PBEsol run on tetragonal TaMoRu3Co3 (P4mm) finished: formation energy = -0.11 eV per atom
PBE run on rhombohedral AlGaS3 (R3c) finished: formation energy = -0.78 eV per atom
TPSS run on monoclinic niobium pentoxide (Nb2O5) (P2/m) (remark: doubtful: it includes the strain energy of another functional's geometry) finished: formation energy = -2.66 eV per atom; vs experiment: formation enthalpy -454 kcal/mol (high-temperature form, 298 K)
MACE-MPA-0 (machine-learned potential) run on rhombohedral Ga4NAsSb2 (R3m) finished: formation energy = 0.00 eV per atom
LDA run on orthorhombic Hf3ZrCN3 (Pmm2) (remark: doubtful: it includes the strain energy of another functional's geometry) finished: formation energy = -1.92 eV per atom
PBE run on ScGaAlN3 (I4mm) finished: formation energy = -0.96 eV per atom
r2SCAN run on cubic MoAg (Pm-3m) finished: formation energy = 1.05 eV per atom
SevenNet-l3i5 (machine-learned potential) run on tetragonal ordered Ca0.5Sr0.5ZrO3 (P4/mmm) finished: formation energy = -3.12 eV per atom
PBEsol run on hexagonal ordered W0.75Mo0.25Se2 (P-6m2) (remark: doubtful: it includes the strain energy of another functional's geometry) finished: formation energy = -0.61 eV per atom
PET-MAD-S 1.6 (machine-learned potential) run on Al3GaN4 (P3m1) finished: formation energy = -1.40 eV per atom
MACE-MPA-0 (machine-learned potential) run on orthorhombic ordered SnZr0.5Hf0.5O3 (Pmm2) finished: formation energy = -2.60 eV per atom
LAK run on WIr (Pm-3m) finished: formation energy = 0.45 eV per atom
PET-OMat-S (machine-learned potential) run on orthorhombic PdReS4 (Imma) finished: formation energy = -0.20 eV per atom
PBE run on orthorhombic NbWO4 (Cmmm) (remark: doubtful: it includes the strain energy of another functional's geometry) finished: formation energy = -2.19 eV per atom
rev-vdW-DF2 run on monoclinic ZrPtSSe3 (Pm) finished: formation energy = -0.87 eV per atom
PET-OMAD-S (machine-learned potential) run on rhombohedral copper antimony diselenide (CuSbSe2) (R3m) finished: formation energy = 0.00 eV per atom; vs experiment: CuSbSe2 (Pnma): formation enthalpy -98.49 kJ/mol (powder, 298 K, EMF)
PBE+D3(BJ) run on hexagonal TiMo3S8 (P-6m2) finished: formation energy = -1.06 eV per atom
PBE+D3(BJ) run on trigonal In2S2Se (P-3m1) finished: formation energy = -0.35 eV per atom
PBE+U run on Co2Si2O7 (C2/c) finished: formation energy = -2.29 eV per atom
PBE run on InScO3 (R32) finished: formation energy = -2.52 eV per atom
PBEsol run on hexagonal Zr10Al3Sn3 (P-62m) (remark: doubtful: it includes the strain energy of another functional's geometry) finished: formation energy = -0.51 eV per atom
PET-OMAD-S (machine-learned potential) run on CsRbZrCl6 (F-43m) finished: formation energy = -2.04 eV per atom
PW91 run on trigonal Mg3S2Se (P3m1) (remark: doubtful: it includes the strain energy of another functional's geometry) finished: formation energy = -1.41 eV per atom
r2SCAN run on CuCaP (P-62m) finished: formation energy = -0.84 eV per atom